We ran HSE12s on the (010) surface of Au6Ag5Ge (C2/m) (8.6 Å film) and found that its DOS within ~0.2 eV of E_F is 0.293 states/eV per atom. When the (010) surface of Mn2ZrWO8 (Cmmm) (7.0 Å film) is calculated with HSE (remark: not the ground state), the specific surface energy is 0.19 J m⁻². We ran HSE06+D3(BJ) on beta-GaTe and found that its computed largest energy gap near the Fermi level is 0.915 eV and its computed HOMO-LUMO energy gap ΔE_HL is 0.915 eV. Experimentally, GaTe (P63/mmc) has a smallest direct gap of 1.45 eV (film, optical transmission). We ran r²SCAN on the BaMg2Sn2 (100) surface (P4/nmm) (thickness t = 4.9 Å) (remark: doubtful) and found that its DOS within ~0.2 eV of E_F is 0.411 states/eV per atom. When a nanosheet of Hf3S2Se2Te2 (C2) (2-layer slab) is calculated with rev-vdW-DF2 (remark: doubtful: the gap is so narrow that the bands may be inverted), the electron effective mass m* is 0.34 mₑ. When substitutional Y on the W site in ω-WB2 (6.25% Y-doped) is calculated with r²SCAN+SOC, the DOS within ~0.4 eV of E_F is 0.256 states/eV per atom. We ran WC on Pt3Ag5 (R-3m) and found that its DOS within ~0.4 eV of E_F is 0.436 states/eV per atom. We ran GAM on MgCdSn2F12 (I4/mmm) and found that its volume is 18.5 Å3/atom. We ran HISS on neutral antisite Sr on the Pt sublattice (site 1 of 3) in Sr2Pt4Zn3In (P-4m2) (30-atom supercell) and found that its DOS within ~0.4 eV of E_F is 0.320 states/eV per atom. We ran HSE on a neutral vacancy on the S sublattice in GaS (Pnnm) (64-atom supercell) and found that its computed largest energy gap near the Fermi level is 1.999 eV and its computed HOMO-LUMO energy gap ΔE_HL is 1.999 eV. In the lab, undoped GaS (P63/mmc) shows a band gap of 2.4 eV (approximate). We ran r²SCAN on the (101) surface of Ru2Co3Al5 (P4/mmm) (11.3 Å film) and found that its specific surface energy is 2.92 J m⁻². We ran vdW-DF-C09 on substitutional P on the Te site (site 1 of 4) in Cd5Hg3Se4Te4 (Pm) (on 1 of 8 sublattice sites) (remark: doubtful: it includes the strain energy of another functional's geometry) and found that its energy of substitution is 1.13 eV. When neutral antisite Al on the In sublattice (site 4 of 5) in In5AlN6 (P3m1) (36-atom cell, chemical potentials of the pure elements) is calculated with SevenNet-l3i5 (machine-learned potential), the formation enthalpy is -2.80 eV. When the (110) surface of Ti5TaCo4 (P4/mmm) (8.3 Å film) is calculated with GGA-PBEsol, the magnetic moment per atom is 0.02 μ_B/atom. When substitutional Zn on the Au site (site 2 of 2) in Sc5ZrAu4 (P4/mmm) (on 1 of 16 sublattice sites) is calculated with r²SCAN+D3(BJ), the DOS within ~0.4 eV of E_F is 0.819 states/eV per atom. We ran DD-r²SCANH on substitutional Fe on the Al site in pseudobrookite-type Al2TiO5 (on 1 of 12 sublattice sites) and found that its computed largest energy gap near the Fermi level is 5.531 eV, its computed HOMO-LUMO energy gap ΔE_HL is 5.531 eV, its net μ_spin per cell is 5 μ_B and its largest atomic spin magnetic moment is 4.160 μ_B. When Ti substituting for V in V3Ni (Pm-3n) (1 in 24) is calculated with GGA-PBEsol, the energy of substitution is -0.14 eV. We ran GGA-PBEsol on the TiPdAu (100) surface (I4mm) (thickness t = 8.3 Å) and found that its specific surface energy is 2.34 J m⁻². When the NbMoGe4 (100) surface (C2/m) (thickness t = 12.5 Å) is calculated with HSE03, the vacuum work function is 4.20 eV. We ran r²SCAN on the WCuAl (11-20) surface (P3112) (thickness t = 8.8 Å) and found that its specific surface energy is 2.14 J m⁻². We ran optB88-vdW on NaSbSe2 (C2/m) and found that its electron effective mass m* is 0.16 mₑ. We ran PET-OMAD-S (machine-learned potential) on PbZn3SSe3 (Pmm2) and found that its max. Γ phonon freq. (computed cell) is 284.6 cm^-1. We ran LDA on ReMo2WB8 (Pm) (remark: doubtful: it includes the strain energy of another functional's geometry) and found that its mixing energy relative to MoWB4 and ReMoB4 in the R3m structure is -6.265 meV atom⁻¹. We ran HSE on Ba3Sr5Bi8O20 (Pm) (remark: doubtful: it includes the strain energy of another functional's geometry) and found that its mixing energy relative to Sr2Bi2O5 and Ba2Bi2O5 in the Pnma structure is 2.138 meV atom⁻¹.